Formula	Space group	System	Functional	Remark	Result	measured
rhombohedral TaNbC₂ (10-14)	R-3m	-	learned potential, on a structure that it relaxed and DFT didn't	-	ML-potential ΔE_ads(CO) on the ML-relaxed, not DFT-relaxed, structure -0.73 eV	-
monoclinic Ni₂GeSi (001)	P2₁/m	spin polarization neglected	r²SCAN	-	E_vac − E_F 4.53 eV	-
triclinic Bi₄MgO₈	P-1	-	r²SCAN	-	V/N 15.2 A^3/atom	-
stannite-type Cu₂CdSiTe₄	-	-	r2SCAN+rVV10	-	crystallographic density D_x 5.86 g cm⁻³; cohesion energy 3.24 eV/atom	density = 5.8811 g/cm³ (tetragonal, calculated from X-ray cell)
orthorhombic NbRuB (010)	Cmcm	-	r²SCAN	-	r2SCAN molecular adsorption energy of H₂O -0.90 eV	-
olivine-type Ca₂GeO₄	-	-	HSE06	-	V/N 14.5 A^3/atom	volume = 14.46 Å³/atom (295 K, diffraction)
cubic Mg₂Si	-	-	r2SCANh	-	computed direct gap E_g^dir 2.90 eV; crystallographic density D_x 2.01 g cm⁻³; decomposition energy (negative if stable) -89 meV atom⁻¹	smallest direct gap = 2.27 eV (antifluorite, E0 transition at k = 0, tentative assignment, electroreflectance), density = 1.94 g/cm³ (cubic, 298 K)
tetragonal Bi₂CuO₄ (001)	P4/ncc	-	r2SCAN+U	-	surface formation energy 0.46 J/m²	-
cubic CsK₂Sb	Fm-3m	-	r2SCAN+rVV10	-	magnetic moment 0.00 μ_B/atom	-
NaPr(CO3)2	Pmc21	-	r²SCAN	4f moments left out	magnetic moment 0.00 μ_B/atom	-
orthorhombic Hf₃B₃C	Cmcm	-	r²SCAN	-	V/N 11.6 A^3/atom	-
cubic Bi₁₂SnO₂₀	I23	N interstitial (Nᵢ)	r2SCAN, against HSE06's band edges	-	donor depth below E_c 1.66 eV; acceptor ionisation energy (E_A − E_V) 2.05 eV; depth of the defect's deepest level from the nearer band edge 1.66 eV	-
monoclinic NaZr₄Te₂Se₆	C2/m	-	r²SCAN	-	bulk modulus K 24 GPa	-
cubic Hf₄O	Pm-3m	spin polarization neglected	r²SCAN	-	crystallographic density D_x 13.35 g cm⁻³; cohesion energy 6.77 eV/atom; DOS at E_F 0.616 per eV per atom	-
triclinic Ba₈Sr₇Bi₈In₈ZrO₄₈	P1	-	B3LYP	-	magnetic moment 0.00 μ_B/atom	-
orthorhombic Na₂MnCr₂O₆	Cmcm	-	r2SCAN+U	-	bulk modulus K 109 GPa	-
reidite (ZrSiO₄)	I4₁/a	-	r²SCAN	-	crystallographic density D_x 5.15 g cm⁻³; decomposition energy (negative if stable) 69 meV atom⁻¹; cohesion energy 6.95 eV/atom	density = 5.19 g/cm³ (scheelite type)
Sr7Cu8ZnO16	Cm	-	HSE06	-	E_form -1.63 eV/atom	-
tetragonal Hf₄Ni₁₅Al	P4/mmm	-	r2SCAN+rVV10	the magnetic order is undecided	largest atomic magnetic moment 0.15 Bohr magnetons; volume magnetization μ_0M 0.01 T; spin polarization ratio at the Fermi energy (absolute value) 63 %; energy of the lowest non-ferromagnetic order relative to the ferromagnetic state 0.0 meV per magnetic atom	-
orthorhombic InAsO₃	Pnma	elements: metals	r²SCAN	-	lowest E_f (antisite pair) 1.59 eV	-
MoAlB MAB phase (010)	Cmcm	slab: large	BEEF-vdW, on RPBE's structures	-	C adsorption energy (BEEF-vdW) 1.60 eV; O adsorption energy (BEEF-vdW) -1.71 eV; carbon adsorption energy minus oxygen adsorption energy with the BEEF-vdW functional 3.308 eV	-
tetragonal Zr₄RuPd (332)	I422	-	r²SCAN	-	E_vac − E_F 3.81 eV	-
monoclinic Na₅P₃O₁₀	C2/c	-	G0W0@r2SCAN	-	computed direct bandgap E_g,dir (G0W0 with SOC) 8.80 eV; computed minimum direct gap minus fundamental gap from G0W0 with spin-orbit coupling 0.16 eV	-
monoclinic NaCaTiTaO₆	Pc	-	r²SCAN	-	V/N 11.4 A^3/atom	-